We ran DFT-PBEsol on Ga2 Lu1 O6 Y1 [Imm2, #44] (at the lattice parameters of LuYAl2O6) and found that its lowest Γ-point phonon frequency excluding acoustic modes (imaginary reported as negative) is -72.98 cm⁻¹, its mean clamped-ion dielectric constant is 4.550 and its directionally averaged long-wavelength refractive index is 2.133.

We ran DFT-r2SCAN on ordered Ta0.5Nb0.5N [Pm, #6] ([100] axis strained uniaxially by -2%) and found that its computed Eg is 0.00 eV.

As measured, Al0.75Ga0.25N (alloy, P63mc) has a band gap of 5.2 eV (film, doped, 295 K, photoluminescence). When ordered Al0.75Ga0.25N [Pm-3m, #221] (biaxially strained by +2.25% in the (001) plane, cell otherwise fixed) is calculated with GW (G₀W₀@PBEsol), the computed Eg is 2.87 eV.

When Al5 N8 Y3 [Cm, #8] is calculated with DFT-PBEsol, the direction-averaged hole mass mh (harmonic mean) is 1.937 mₑ.

We ran PET-OMAD-S (machine-learned potential) on As1 C1 Hf1 Mo1 [P3m1, #156] and found that its C44 is 116.2 GPa, its Poisson's ratio (Hill) is 0.275, its isotropic aggregate VP is 5.546 km s⁻¹, its shear sound speed (polycrystalline) is 3.088 km s⁻¹ and its Debye temperature from elastic constants is 423.9 K.

Measurements on MgSiO3 (enstatite, Pbca) find a band gap of 8.8 eV (300 K, normal-incidence specular reflectance). When magnesium metasilicate (MgSiO3) [R32, #155] is calculated with GW (G₀W₀@PBEsol), the computed Eg is 7.53 eV.

When In4PAs2Sb [Amm2] is calculated with SevenNet-0 (machine-learned potential), the atomic volume is 30.4 Å³/atom.

We ran rSCAN on YSc [P-6m2] (+1.5% uniaxial strain along [0001], other dimensions held) and found that its electronic density of states near the Fermi level (within about 0.2 eV) is 1.857 states/eV per atom and its Fermi-surface average of vF is 2.597 10⁵ m/s.

We ran DFT-PBEsol on Hf2ZrTiO8 [P-42m] (+1.2% biaxial strain in the (001) plane) (remark: doubtful) and found that its direction-averaged hole mass mh (harmonic mean) is 2.378 mₑ.

We ran PBE+D3(BJ) on Ga2TeSe [P-6m2] (-0.8% uniaxial strain along [1-100]) (remark: without LO-TO splitting) and found that its highest-frequency Γ mode without LO–TO splitting is 293 cm⁻¹.

As measured, HgS (F-43m) has a highest zone-centre phonon of 177 cm⁻¹ (film, optical spectra). When mercuric sulfide (HgS) [F-43m, #216] (at the lattice parameters of HgSe) is calculated with DFT (LDA) (remark: without LO-TO splitting), the highest-frequency Γ mode without LO–TO splitting is 132 cm⁻¹.

When Br2 Cs1 Ge1 I1 [Amm2, #38] is calculated with DFT-PBEsol (remark: without LO-TO splitting), the highest-frequency Γ mode without LO–TO splitting is 128 cm⁻¹.

We ran DFT-PBEsol on Li2 Nb1 O6 Ta1 [R3, #146] ([0001] axis strained uniaxially by -0.8%) and found that its direction-averaged hole mass mh (harmonic mean) is 1.911 mₑ.

We ran MACE-MPA-0 (machine-learned potential) on Co1 H6 Ti2 Y1 [Amm2, #38] and found that its bulk modulus K is 111 GPa.

We ran GLLB-SC on Mo1 N2 O2 Ti1 [C2/m, #12] (biaxial ε∥ = -0.5%, (010) plane) and found that its computed minimum vertical band gap is 2.979 eV.

We ran RPBE on CsCl-type SrCd (remark: without LO-TO splitting) and found that its highest-frequency Γ mode without LO–TO splitting is 92 cm⁻¹.

We ran PW91 on magnesium phosphide (Mg3P2) [P-3m1, #164] and found that its direction-averaged hole mass mh (harmonic mean) is 0.290 mₑ, its Voigt–Reuss–Hill shear modulus is 27.83 GPa, its Young's modulus (Voigt–Reuss–Hill average) is 72.33 GPa, its C11 is 112.6 GPa and its C12 is 47.08 GPa.

We ran DFT-PBEsol on ordered Mg0.5Zn0.5O [I-42d, #122] (biaxially strained by +1% in the (100) plane, cell otherwise fixed) and found that its E(ε) − E(0) is 1.792 meV per atom and its average in-plane stress (σxx + σyy)/2 (tensile > 0) is 2.687 GPa.

When tungsten trisulphide (WS3) [P6/mmm, #191] (under 2 GPa pressure) is calculated with DFT-PBE, the electronic density of states near the Fermi level (within about 0.4 eV) is 0.538 states/eV per atom.

We ran DFT (LDA) on HfTiN2Cl2 [Pmm2] and found that its atomic volume is 16.9 Å³/atom.

We ran PET-OMAD-S+D3(BJ) (machine-learned potential) on As2 Ga5 P2 Sb1 [Cm, #8] (biaxial ε∥ = +2%, (001) plane) and found that its E(ε) − E(0) is 6.484 meV per atom and its average in-plane stress (σxx + σyy)/2 (tensile > 0) is 2.319 GPa.

When Ba1 Mg1 O6 Sr1 Te1 [F-43m, #216] is calculated with DFT-PBEsol (remark: doubtful: it includes the strain energy of another functional's geometry), the ΔHf is -2.19 eV/atom.

When Ag2 F6 Fe1 Li1 [P21/c, #14] is calculated with PBE+U, the atomic volume is 12.6 Å³/atom.

When Pb1 Se1 Sn1 Te1 [P21/m, #11] (biaxial ε∥ = +1.2%, (100) plane) is calculated with DFT-PBEsol, the lattice parameter a is 8.670 Å, the b lattice parameter is 4.425 Å, the c-axis lattice parameter is 12.57 Å, the crystallographic density Dx is 7.334 g/cm^3, the mean nearest-neighbour (NN) spacing is 3.040 Å and the d_min(Te–first shell) is 3.130 Å.

When unstrained Mg2SiO4 (Fd-3m) is measured, the volume is 9.36 Å³/atom (diffraction). When spinel magnesium orthosilicate ([110] axis strained uniaxially by -2.4%) is calculated with DFT (LDA), the atomic volume is 9.1 Å³/atom.

Measurements on unstrained FeSi (cubic B20, P213) find a highest zone-centre phonon of 454 cm⁻¹ (single crystal, 4 K, far-infrared reflectivity). We ran DFT-PBEsol on epsilon-iron monosilicide (under uniaxial strain of +1.6% in the [111] direction, other dimensions fixed) (remark: without LO-TO splitting) and found that its highest-frequency Γ mode without LO–TO splitting is 474 cm⁻¹.

When ordered Ca0.5Sr0.5F2 [R-3m, #166] is calculated with DFT-PBEsol, the atomic volume is 14.6 Å³/atom.

We ran DFT-PBEsol on R-niobium(V) oxide [C2/m, #12] and found that its average distance from the Nb site to its first coordination shell is 1.935 Å.

We ran DFT-PBEsol on ordered Hf0.25Ti0.75Si [Pm, #6] (30% unlike-species pairs, Pm ordering) and found that its ΔHf is -0.86 eV/atom.

We ran DFT-PBE on PZT 50/50 (Pb2ZrTiO6) [P4mm, #99] ([100] axis strained uniaxially by +1.5%) and found that its computed Eg is 1.74 eV.

We ran SevenNet-l3i5 (machine-learned potential) on Cu1 Mg1 O2 [Cm, #8] and found that its Voigt–Reuss–Hill shear modulus is 20.50 GPa, its Young's modulus (Voigt–Reuss–Hill average) is 57.65 GPa, its Poisson's ratio (Hill) is 0.406, its isotropic aggregate VP is 5.570 km s⁻¹, its shear sound speed (polycrystalline) is 2.212 km s⁻¹ and its Debye temperature from elastic constants is 327.0 K.

We ran DFT-PBE on Ba1 Ir6 Nb1 Si4 [P6/mmm, #191] (remark: doubtful) and found that its electronic density of states near the Fermi level (within about 0.4 eV) is 0.614 states/eV per atom.